Simulation summary

1. α-zirconium: ADP (force field) (remark: without LO-TO splitting) top optical phonon 181 cm⁻¹
2. hexagonal LiRuN (P6₃mc), (0001) biaxial strain, ε = +0.8%: TPSS volume 12.8 Å³ per atom
3. Ga3AlO6 (R3), +0.75% uniaxial strain along [0001]: DFT (PBEsol) mean transverse strain -0.165 %
4. cubic K₄SnS₄ (P4̄3m): DFT (PBEsol) shear modulus (Hill average) 9.18 GPa, Young's modulus (Hill average) 23.73 GPa, elastic constant C11 34.65 GPa, elastic constant C12 11.32 GPa, elastic constant C44 7.81 GPa
5. orthorhombic SrTaP₂I (Ima2): LAK density of states within about 0.2 eV of the Fermi level 0.236 states/eV per atom
6. SiGe (I-4m2), -0.8% biaxial strain in the (001) plane: PET-OMAD-S (machine-learned potential) volume 21.1 Å³ per atom
7. WSiC2 (P63mc), -3.6% biaxial strain in the (10-10) plane, other dimensions held: DFT (PBEsol) density of states within about 0.2 eV of the Fermi level 0.438 states/eV per atom
8. orthorhombic Ti₂ZrNbGe₂Si₆ (C222), (010) biaxial strain, ε = +1.6%: DFT (PBEsol) (remark: doubtful) energy relative to the unstrained cell 7.056 meV/atom
9. Sn4SiGe5 (R3m): DFT (r2SCAN) energy of formation 0.11 eV per atom
10. tetragonal Tm₂VCo₅B₂ (P4/mbm): DFT (PBE) volume 12.0 Å³ per atom
11. trigonal ZrTiVN₃ (P3m1), cell parameters taken from ZrTiNbN₃: DFT (PBEsol) mean distance to the nearest neighbour 2.167 Å, mean distance from the V site to its 6 nearest neighbours 2.141 Å
12. orthorhombic CrSBr (chromium thiobromide) (Pmmn), 4 GPa: rev-vdW-DF2 net moment 1.00 μB per atom [observed: CrSBr (orthorhombic layered van der Waals, Pmmn) at ambient pressure: saturation moment per atom = 0.9167 μB (single crystal, in a saturating field, magnetization)]
13. L21 NbRu₂Al: LAK energy of formation -0.82 eV per atom
14. Ba2HgZnO4 (P4/mmm), +1% biaxial strain in the (001) plane: HSEsol computed band gap 0.94 eV
15. Ga4Se3S, sheet: SCAN electron affinity 3.61 eV
16. tetragonal NdTiO₂S (P4/mmm): DFT (PBE) net moment 0.71 μB per atom
17. hexagonal WVS₄ (P6̄m2), sheared by +4.5% between the [0001] and [112̄0] axes: optB86b-vdW net moment 0.12 μB per atom
18. NiAs-type aluminum monophosphide (P6₃/mmc), (0001) biaxial strain, ε = +1%: DFT (LDA) lowest optical phonon at the zone centre (negative if imaginary) 182.0 cm⁻¹
19. beta-TiBr3 (P63/mcm), +1.2% biaxial strain in the (0001) plane: PBE+D3(BJ) volume 28.0 Å³ per atom [observed: unstrained TiBr3 (R-3): volume = 28.21 Å³/atom (diffraction)]
20. hexagonal Li₆PBi (P6̄m2): PET-OMAD-S (machine-learned potential) (remark: without LO-TO splitting) top optical phonon 477 cm⁻¹
21. trigonal GaAlAsSb (P3m1): SCAN mean electron mass 0.18 electron masses
22. tetragonal Li₂NbSe₂ (P4̄m2): WC volume 21.0 Å³ per atom
23. monoclinic ordered Ge₀.₈₇₅Si₀.₁₂₅ (C2/m), ε_biax = +1% in the (001) plane, all other strains zero: DFT (PBEsol) energy relative to the unstrained cell 2.408 meV/atom, mean in-plane stress, positive in tension 1.741 GPa
24. trigonal W₂SSeTe₂ (P3m1): HSEsol computed smallest direct gap 0.641 eV
25. GeSiN2O (P21): DFT (PBE) (remark: doubtful) hole mass (harmonic mean over directions) 7.468 m_e
26. MoNb7N8 (Pmmm): DFT (PBE) (remark: doubtful: it includes the strain energy of another functional's geometry) energy of formation -1.04 eV per atom
27. monoclinic TiPtIr₂Si₄ (Pm), +3% [001] uniaxial strain: DFT (PBEsol) volume 14.9 Å³ per atom
28. 1T-niobium(IV) telluride (P3̄m1): PBE+D3(BJ) density 7.672 g/cm³, mean distance to the nearest neighbour 2.789 Å, lattice constant a 3.634 Å, lattice constant c 6.586 Å, mean distance from the Nb site to its 6 nearest neighbours 2.789 Å [observed: NbTe2 (P-3m1): a = 3.66 Å (nanostructure); NbTe2 (monoclinic, distorted octahedral, C2/m): density = 7.37 g/cm³]
29. orthorhombic ordered Ta₁.₅Nb₀.₅O₅ (Amm2), (001) biaxial strain, ε = -2.4%: DFT (PBEsol) lattice constant a 6.960 Å, lattice constant b 6.974 Å, lattice constant c 9.626 Å, density 5.657 g/cm³, mean distance to the nearest neighbour 1.859 Å, longest distance from O to its first shell of neighbours 1.976 Å
30. tetragonal SnF₂ (tin difluoride) (P4₁2₁2), -0.8% [100] uniaxial strain: hybrid DFT (HSE06) (remark: doubtful: it includes the strain energy of another functional's geometry) energy relative to the unstrained cell -0.140 meV/atom
31. orthorhombic CaS₃ (calcium trisulfide) (Pmm2), 0.5 GPa: optB86b-vdW (remark: doubtful: the k-mesh, or the interpolation on it, may be too coarse) volume 21.1 Å³ per atom
32. Ga8Te2Se3S3 (P3m1): PBE+D3(BJ) volume 24.6 Å³ per atom